Calculated properties

crystal  symmetry  system  theory  remark  highest phonon wavenumber at q = 0 (without LO–TO splitting) [cm-1]  experiment
TiCu4Al  Cmmm  -  MACE-MPA-0 (machine-learned potential)  without LO-TO splitting  300  -
tetragonal YNbO4  I41/a  +0.8% biaxial strain in the (001) plane  GGA-PBEsol  without LO-TO splitting  779  unstrained YNbO4 (M fergusonite (monoclinic), C2/c): highest zone-centre phonon 832 cm⁻¹ (Raman-active modes only, Raman spectroscopy)
ZnWO4  P2/c  under uniaxial strain of +2% in the [010] direction, other dimensions fixed  r²SCAN  without LO-TO splitting  891  unstrained ZnWO4 (wolframite, P2/c): highest zone-centre phonon 906.9 cm⁻¹ (highest Raman-active mode (Ag); infrared modes not listed, Raman spectroscopy)
In3AlAsSb3  Pm  -  GGA-PBEsol  without LO-TO splitting  305  -
Sc3In2Al2N7  R-3m  -1% biaxial strain in the (0001) plane  PET-OMat-S (machine-learned potential)  without LO-TO splitting  666  -
WAg8  I4/mmm  -  SevenNet-l3i5 (machine-learned potential)  without LO-TO splitting  180  -
ScTiCo4  F-43m  -  PET-OMat-S (machine-learned potential)  without LO-TO splitting  339  -
Ge3O4  P21/c  -  rVV10  without LO-TO splitting  715  -
MoO3  P63  -1.2% isotropic strain within the (10-10) plane  r²SCAN  without LO-TO splitting  989  unstrained MoO3 (Pnma): highest zone-centre phonon 996 cm⁻¹ (298 K, b_u Mo-O1 stretch, infrared spectroscopy)
AlBP2  P3m1  -  r²SCAN  without LO-TO splitting  701  -
Al4NP2As  R3m  6 GPa  GGA-PBEsol  without LO-TO splitting  701  -
LaCoP  I41md  -  r²SCAN  without LO-TO splitting  307  -
LaTi2NiPd  I4mm  -  MACE-MPA-0 (machine-learned potential)  without LO-TO splitting  210  -
B8 AlAs  -  +2.4% isotropic strain within the (0001) plane  GGA-PBEsol  without LO-TO splitting  402  unstrained AlAs (zinc blende, F-43m): highest zone-centre phonon 363 cm⁻¹ (Raman)
VGaRu2  P4/mmm  -  HSE  without LO-TO splitting  277  -
Zr2ZnN  Cmcm  -  HSE  without LO-TO splitting  553  -
paramontroseite VO2  Pnma  +3.6% shear strain between [001] and [100]  r²SCAN  without LO-TO splitting  620  unstrained VO2 (low-temperature phase, P21/c): highest zone-centre phonon 710 cm⁻¹ (infrared-active, E perpendicular to a_m, infrared spectroscopy)
Cu2ZnBr4  P-42m  4.5 GPa  PET-OMAD-S (machine-learned potential)  without LO-TO splitting  235  -
YAlSe3  R3m  -  HSE06+D3  without LO-TO splitting  331  -
Cr2Ir  Cmcm  under +1.12% shear between [100] and [010]  r²SCAN  without LO-TO splitting  275  -
Pd3PtAg2S6  P-3m1  16 GPa  r²SCAN  without LO-TO splitting  393  -
CsCaCO3F  P-6m2  -  r²SCAN+D4  without LO-TO splitting  1476  -
Hg4S3Se  Pmn21  -  Stillinger-Weber (force field)  without LO-TO splitting  347  -
Ta2Rh2In  I4/mmm  -  GGA-PBEsol  without LO-TO splitting  201  -